{"compound": "alpha-bismuth oxide", "system": "-1.5% biaxial strain in the (010) plane", "method": "r²SCAN", "remark": "doubtful", "electron effective mass m* [m₀]": 0.55}
{"compound": "W5GeSi9", "space_group": "Fmm2", "system": "-3% biaxial strain in the (001) plane", "method": "PBE", "longest Si–neighbour distance in the first coordination sphere [Å]": 2.703, "strain component in the direction normal to (001) [%]": 1.319}
{"compound": "21R-silicon carbide", "system": "+2% biaxial strain in the (0001) plane", "method": "r²SCAN", "electron effective mass m* [m₀]": 0.42, "experiment": "unstrained SiC (α, P63mc): electron mass = 0.62 m_e (weighted average over directions)"}
{"compound": "tantalum digermanide (TaGe₂)", "space_group": "I4/mmm", "system": "+3% uniaxial strain along [100], other dimensions held", "method": "PBEsol", "density of electronic states g(E) within roughly 0.2 eV on either side of the Fermi level [states/eV per atom]": 0.279, "average Fermi velocity [10⁵ m/s]": 7.830, "E_strain [meV per atom]": 11.16, "applied uniaxial stress (σ > 0 for tension) [GPa]": 7.329}
{"compound": "CoNiSnS4", "space_group": "Cm", "method": "MACE-MPA-0 (machine-learned potential)", "formation energy per atom [eV per atom]": -0.33}
{"compound": "carbon (C)", "space_group": "Fmmm", "system": "+4.5% shear strain between [010] and [001]", "method": "rVV10", "remark": "without LO-TO splitting", "highest-frequency Γ mode without LO–TO splitting [cm^-1]": 1543, "experiment": "C (Fmmm): highest zone-centre phonon = 1584 cm⁻¹ (nanostructure, Raman)"}
{"compound": "B1 lead selenide", "system": "+1% biaxial strain in the (001) plane", "method": "PBEsol", "average volume per atom [A^3/atom]": 29.5, "experiment": "unstrained PbSe (Fm-3m): volume = 28.45 Å³/atom (120 K, diffraction)"}
{"compound": "Mg₃MnTe₄", "space_group": "P4̄m2", "system": "+1.5% biaxial strain in the (001) plane", "method": "PBE", "strain component in the direction normal to (001) [%]": -2.022}
{"compound": "PdNi₃Si₄", "space_group": "Pm", "system": "+2% uniaxial strain along [001]", "method": "PBEsol", "remark": "doubtful: the k-mesh, or the interpolation on it, may be too coarse", "density of electronic states g(E) within roughly 0.2 eV on either side of the Fermi level [states/eV per atom]": 0.308}
{"compound": "GeCO₄", "space_group": "P2₁", "method": "PBEsol", "average volume per atom [A^3/atom]": 10.2}
{"compound": "Ta2Nb2CN3", "space_group": "P4/mmm", "method": "PET-OMat-S (machine-learned potential)", "formation energy per atom [eV per atom]": -0.84}
{"compound": "CuSi₄", "space_group": "Ccce", "method": "PET-OMAD-S (machine-learned potential)", "average volume per atom [A^3/atom]": 14.3}
{"compound": "TlTiOSe", "space_group": "Pmm2", "method": "HSE06", "remark": "doubtful: the k-mesh, or the interpolation on it, may be too coarse", "highest spin moment of any atom [μ_B]": 0.422}
{"compound": "hexagonal Ag2O", "space_group": "P-3m1", "method": "r²SCAN", "density of electronic states g(E) within roughly 0.2 eV on either side of the Fermi level [states/eV per atom]": 0.589, "average Fermi velocity [10⁵ m/s]": 3.757}
{"compound": "K₂Mg₅Sn₃", "space_group": "I4/mmm", "method": "LDA", "average volume per atom [A^3/atom]": 27.1}
{"compound": "Mg₃MnZn₂O₆", "space_group": "P3m1", "system": "P3m1 order with 25% unlike pairs", "method": "HSE06", "remark": "not the ground state", "total magnetic moment per atom [μB/atom]": 0.42}
{"compound": "KLaHf₂O₆", "space_group": "Fm3̄m", "system": "at 6 GPa", "method": "r²SCAN", "average volume per atom [A^3/atom]": 13.5}
{"compound": "RuNiAl4", "space_group": "R-3m", "system": "+3% biaxial strain in the (10-10) plane", "method": "PBEsol", "c-axis lattice parameter [Å]": 20.70, "ρ [g/cm^3]": 4.587, "average distance from each atom to its closest neighbor [Å]": 2.464, "distance from ruthenium to the closest atom in its first coordination shell [Å]": 2.487, "longest Ru–neighbour distance in the first coordination sphere [Å]": 2.596, "strain component in the direction normal to (101̄0) [%]": -3.094}
{"compound": "VMoSTe3", "space_group": "P3m1", "system": "on the lattice of WMoSTe3", "method": "r²SCAN", "highest spin moment of any atom [μ_B]": 1.181}
{"compound": "germanium diselenide (GeSe₂)", "system": "two-dimensional (2D) nanosheet, +3.2% biaxial strain in its plane", "method": "r²SCAN", "IP [eV]": 6.27}
{"compound": "AlB₂N₂P", "space_group": "P3m1", "method": "r²SCAN", "cell parameter a [Å]": 2.987, "c-axis lattice parameter [Å]": 7.315, "ρ [g/cm^3]": 3.161, "average distance from each atom to its closest neighbor [Å]": 1.747}
{"compound": "rhombohedral ScCuO₂", "system": "at 6 GPa", "method": "PBEsol", "electron effective mass m* [m₀]": 0.61}
{"compound": "Li₂CdSiTe₄", "space_group": "I4̄", "method": "PBE+D4", "elastic stiffness constant C33 [GPa]": 44.32, "elastic stiffness constant C44 [GPa]": 18.61}
{"compound": "Pb₂SnSe₃", "space_group": "Immm", "method": "LDA", "average volume per atom [A^3/atom]": 27.5}
{"compound": "InBAsP", "space_group": "Pmm2", "method": "PBEsol", "ρ [g/cm^3]": 5.159, "average distance from each atom to its closest neighbor [Å]": 2.178, "cell parameter a [Å]": 3.460, "lattice parameter b [Å]": 3.737, "c-axis lattice parameter [Å]": 5.763, "mean distance d_avg of the 4 nearest atoms from the B site [Å]": 2.097}
{"compound": "In₁₀SbP₃As₆", "space_group": "P1", "method": "SevenNet-l3i5 (machine-learned potential)", "average volume per atom [A^3/atom]": 29.3}
{"compound": "cubic titanium carbide", "method": "PBE", "average volume per atom [A^3/atom]": 10.2, "experiment": "volume = 10.13 Å³/atom (diffraction)"}
{"compound": "C1b MnPtSb", "method": "LDA", "average volume per atom [A^3/atom]": 18.8, "experiment": "volume = 19.86 Å³/atom (diffraction)"}
{"compound": "lithium cuprate (Li₂CuO₂)", "space_group": "C2/c", "method": "SevenNet-0 (machine-learned potential)", "average volume per atom [A^3/atom]": 10.7, "experiment": "Li2CuO2 (Immm): volume = 9.80 Å³/atom (diffraction)"}
{"compound": "ordered Hf₀.₅Zr₀.₅S₂", "space_group": "P4̄m2", "method": "PBE", "average volume per atom [A^3/atom]": 20.7}
{"compound": "K₂CuMnF₆", "space_group": "Fm3̄m", "method": "PBE", "total magnetic moment per atom [μB/atom]": 0.40}
{"compound": "orthorhombic platinum silicide", "space_group": "Pnma", "system": "+1% biaxial strain in the (001) plane", "method": "PBE", "longest Si–neighbour distance in the first coordination sphere [Å]": 2.917, "strain component in the direction normal to (001) [%]": -0.904}